Computed values

Formula, Symmetry, System, Method, Remark, Result, experiment
LaNi2S4, I41/a, AFM stacking of FM (001) layers, optB88-vdW, doubtful: it includes the strain energy of another functional's geometry, ΔE relative to the ferromagnetic (FM) start 8.37 meV per Ni atom, -
NdPd2Sn2, I4/mmm, -1% uniaxial strain parallel to [100], PBEsol, -, total magnetic moment per atom 0.7 Bohr magnetons per atom, -
In7P2AsSb4, R3m, -, PET-MAD-S 1.6 (machine-learned potential), -, stiffness matrix element C44 19.40 GPa; polycrystalline Poisson's ratio ν (Hill average) 0.305; calculated Vickers hardness (empirical relation) 3.337 GPa; isotropic aggregate V_P 3.810 km/s; transverse sound velocity v_t of the polycrystalline aggregate 2.018 km/s; Θ_D (elastic) 213.3 K, -
Ga7Ge5, Cm, -, PET-OMAD-S (machine-learned potential), doubtful, formation energy 0.1 eV per atom, -
BiGa2AlN4, C2, -, revTPSS, -, calculated energy gap 0.3 eV, -
Ni6Ag2SnPb11, Pm, -, SOGGA11, -, "near-Fermi-level density of states (DOS, window half-width ≈ 0.4 eV) 0.504 states/eV per atom", -
C4H16B5NO11, P1, -, SevenNet-0+D3(BJ) (machine-learned potential), -, mean atomic volume 9 Å³ per atom, "volume = 9.50 Å³/atom (120 K, diffraction)"
Tl2AsBi, I-42d, biaxially strained by -1.2% in the (110) plane, r²SCAN, -, ε_⊥ (normal to the (110) plane) 1.064 %, -
MgZrPd2, I-4m2, -, MACE-MPA-0 (machine-learned potential), -, Hill-averaged shear modulus G_H 25.62 GPa; Hill-averaged Young's modulus 70.17 GPa; max. Γ phonon freq. (computed cell) 248.0 cm⁻¹; energy relative to the ordered P4/mmm structure 25.59 meV atom⁻¹; polycrystalline Poisson's ratio ν (Hill average) 0.370; isotropic aggregate V_P 4.023 km/s, -
Mg4S2I3Br, Cm, -, rVV10, doubtful, conduction-band effective mass 0.41 m₀, -
Cu2CdSiS4, Pmn21, "under biaxial strain of +1.5% in the (010) plane, other dimensions fixed", PBEsol, -, calculated energy gap 0.9 eV, "unstrained Cu2CdSiS4 (Pmn21): optical gap = 2.52 eV (at an unstated temperature, by diffuse reflectance spectroscopy)"
HfNbSe2Te2, P3m1, -, LDA, -, calculated energy gap 0.0 eV, -